Crystal	Functional	Rigidity modulus μ of the isotropic aggregate [GPa]	Polycrystalline Young's modulus E [GPa]	Polycrystalline Poisson's ratio ν	Second-order elastic constant C11 [GPa]	Second-order elastic constant C12 [GPa]	Second-order elastic constant C13 [GPa]	experimental value
fluorite-type AuIn2	DFT-PBEsol	21.6	58.6	0.356	92.8	55.7	55.7	-
face-centered tetragonal In	DFT (r2SCAN)	5.72	16.4	0.434	68.1	26.4	36.2	shear modulus = 3.6 GPa, Young's modulus = 12.7 GPa, Poisson's ratio = 0.455 (A6 (tetragonal)), C11 = 45.35 GPa (bct, single crystal, 300 K), C12 = 40.06 GPa (bct, single crystal, 300 K), C13 = 40.5 GPa (single crystal, 293 K)